Simulation summary

La2O3 in R-3c by r2SCAN+rVV10 → volume per atom 17.4 Å^3/atom; vs lab value: La2O3 (Ia-3): volume = 18.62 Å³/atom (diffraction)
Zn6S3Se2Te in P3m1, +1.5% biaxial strain in the (0001) plane by r²SCAN → volume per atom 22.5 Å^3/atom
ordered GeS0.25Se0.75 in Pmmm, orthorhombic by HSE06 → volume per atom 21.6 Å^3/atom
ZrNb4VN6 in R3, rhombohedral by GGA-PBEsol → volume per atom 10.3 Å^3/atom